Simulation summary

When an isolated sheet of Re$_3$Se$_4$Cl (space group #2) (2-layer) is calculated with r2SCAN+rVV10, the electron affinity χ is 5.31 eV.

We ran HSE06@PBE on a (110) slab of β-gallium oxide (12.0 Å thick film) and found that its electron affinity χ is 4.75 eV. In the lab, Ga2O3 (C2/m) shows an electron affinity of 4 eV (approximate).

When a (11-20) slab of ordered Ga$_{0.5}$Al$_{0.5}$P$_{0.5}$Sb$_{0.5}$ (space group #156) (16.4 Å thick film) is calculated with DFT-PBEsol, the electron affinity χ is 4.20 eV.

We ran DFT (LDA) on a sheet of Bi2Te2S and found that its electron affinity χ is 4.87 eV.

We ran DFT-HSE06 on an isolated sheet of ordered W$_{0.5}$Mo$_{0.5}$Se$_2$ (remark: doubtful: the step to a band edge, which was taken from another method's bands, may not hold here) and found that its electron affinity χ is 5.06 eV.

We ran DFT-PBEsol on a sheet of Bi2Sb4Te6Se3 and found that its electron affinity χ is 4.58 eV.

When a (11-20) slab of ordered Ga$_{0.6}$Al$_{0.4}$P (space group #160) (5.8 Å thick film) is calculated with DFT-PBE, the electron affinity χ is 5.00 eV.

We ran DFT-PBE on an isolated sheet of Hf$_3$Se$_2$S$_4$ and found that its electron affinity χ is 5.14 eV.

We ran DFT-PBEsol on a (11-20) slab of bismuth antimonide (space group #160) (11.1 Å thick film) and found that its electron affinity χ is 4.32 eV.

When the (110) surface of zinc-blende CdSe (space group F-43m) (10.9 Å film) is calculated with HSE06@PBE, the electron affinity χ is 4.27 eV. Measurements on CdSe (P63mc) find an electron affinity of 4.87 eV (photoemission ionisation energy minus band gap).

When an isolated sheet of alpha-lead(II) oxide (space group #129) (2-layer) is calculated with DFT (LDA), the electron affinity χ is 2.88 eV.

When an isolated sheet of WMo$_2$S$_6$ is calculated with r2SCAN+D3(BJ), the electron affinity χ is 4.36 eV.

When a sheet of Bi2Te2Se (space group R-3m) (2 layers) is calculated with PBE+D3(BJ), the electron affinity χ is 4.56 eV.

We ran HSE06@PBE on a (11-20) slab of zinc silicon nitride (space group #160) (4.6 Å thick film) and found that its electron affinity χ is 4.26 eV.

We ran PBE+D3(BJ) on the (11-20) surface of Ge2SiC (space group R3m) (3.5 Å film) and found that its electron affinity χ is 4.13 eV.

When a (010) slab of ordered Mg$_{0.25}$Cd$_{0.5}$Zn$_{0.25}$Te (space group #8) (11.5 Å thick film) is calculated with DFT-PBE, the electron affinity χ is 3.81 eV.

When a (100) slab of matlockite-type BaFCl (space group #129) (8.7 Å thick film) is calculated with PBE0@PBE, the electron affinity χ is 0.69 eV.

When the (110) surface of 3C-SiC (space group F-43m) (9.3 Å film, hydrogen-capped) is calculated with PBEsol+D3, the electron affinity χ is 3.19 eV.

We ran vdW-DF-cx on a sheet of Ga3SeS2 (space group C2/m) (2 layers) and found that its electron affinity χ is 3.82 eV.

We ran PBE0@PBE on a (10-10) slab of yttrium fluoride (space group #164) (17.0 Å thick film) and found that its electron affinity χ is 0.97 eV.

When a neutral S vacancy in a sheet of GeS (32-atom cell) is calculated with DFT-PBE (remark: doubtful), the electron affinity χ is 3.76 eV.

We ran SCAN on the (010) surface of In4GaP4As (space group Cm) (6.2 Å film) and found that its electron affinity χ is 4.63 eV.

We ran HSE06@PBE on the (010) surface of CdZn2SSe2 (space group Cm) (4.1 Å film) and found that its electron affinity χ is 3.37 eV.

When a (11-20) slab of copper chromium disulfide (space group #160) (6.9 Å thick film) is calculated with DFT-r2SCAN, the electron affinity χ is 4.93 eV.

When an isolated sheet of Sn$_3$ZnO$_4$ (space group #25) (1 layer thick) is calculated with r2SCAN+D3(BJ) (remark: doubtful), the electron affinity χ is 2.22 eV.

When a (11-20) slab of ordered In$_{0.5}$Ga$_{0.5}$Sb (thickness of about 9 Å, with substitution of the outermost Sb by As) is calculated with DFT-PBE, the electron affinity χ is 3.82 eV.

When a sheet of BiSbSTe2 (space group R3m) (2 layers) is calculated with r2SCAN+D3(BJ) (remark: doubtful), the electron affinity χ is 4.25 eV.

When a (110) slab of HfNF (space group #216) (5.4 Å thick film) is calculated with AM05, the electron affinity χ is 2.00 eV.

When an isolated sheet of ε-molybdenum trioxide (1 layer thick) is calculated with PBE0@PBE, the electron affinity χ is 6.03 eV. Experimentally, MoO3 (Pnma) has an electron affinity of 6.4 eV.

When a (001) slab of α-cristobalite silica (7.1 Å thick film) is calculated with DFT-PBE, the electron affinity χ is 4.62 eV. In the lab, SiO2 (amorphous) shows an electron affinity of 0.9 eV (298 K).

We ran DFT-PBEsol on a (10-10) slab of sodium bismuthide (thickness of about 9 Å, with substitution of the outermost Na by Li) and found that its electron affinity χ is 3.38 eV.

When the (010) surface of LaSbO4 (space group Pbcn) (6.5 Å film) is calculated with DFT-PBEsol, the electron affinity χ is 2.69 eV.